## Ti2MoAl(110) slab [P4/mmm], 13.7 Å thick
HSE06 hybrid DFT results
remark: doubtful: it includes the strain energy of another functional's geometry
γ_surf: 2.38 J/m2

## Mg2Pt(101) slab [I4/mcm], 6.3 Å thick
r2SCAN+SOC results
remark: doubtful
average DOS within approximately ±0.2 eV of the Fermi level: 0.391 states/eV per atom

## Mg7In2Ga [P3m1], neutral vacancy on the Ga sublattice, 70-atom cell, μi = μi(pure element)
GGA-PBEsol results
defect formation energy: 0.98 eV

## Mg2Au3Cu [Cmmm]
PET-MAD-S 1.6 (machine-learned potential) results
remark: without LO-TO splitting
ω_max(Γ): 291 cm-1

## HfCuSiAs [P4/nmm]
r2SCAN meta-GGA results
enthalpy of formation: -0.59 eV/atom

## FeCo2Ge2 [Pmma]
r2SCAN meta-GGA results
lattice parameter a: 4.974 Å
b lattice parameter: 3.794 Å
c-axis lattice parameter: 6.716 Å

## CaAu2GaAl(100) slab [P4/nmm], 6.5 Å thick
HSE06 hybrid DFT results
remark: doubtful: it includes the strain energy of another functional's geometry
γ_surf: 0.94 J/m2

## RhCo3PtAg [Cm]
GGA-PBEsol results
average DOS within approximately ±0.4 eV of the Fermi level: 1.168 states/eV per atom
spin polarisation in the vicinity of the Fermi level: -56.76 %
highest spin moment of any atom: 1.889 μ_B

## RuFeP4(110) slab [P2/m], 12.2 Å thick
HISS results
calculated energy band gap: 0.34 eV

## barium zinc oxysulfide (BaZnOS) [P3m1]
OFR2 results
calculated energy band gap: 2.30 eV
experiment: BaZnOS (Cmcm): band gap = 3.9 eV (powder, diffuse reflectance)

## ordered CdS0.75Se0.25 [R3m], Hg on the Cd site (site 1 of 8), 1 out of 24
HSE06 hybrid DFT results
calculated maximum bandgap in the neighbourhood of the Fermi energy: 1.577 eV
calculated occupied-unoccupied gap: 1.577 eV

## zirconium disulphide (ZrS2), Se on the S site in a sheet, 3.12% Se substitution
MS0 results
remark: doubtful: the result may have an error that comes from the set-up or the analysis
calculated maximum bandgap in the neighbourhood of the Fermi energy: 1.668 eV
calculated occupied-unoccupied gap: 1.668 eV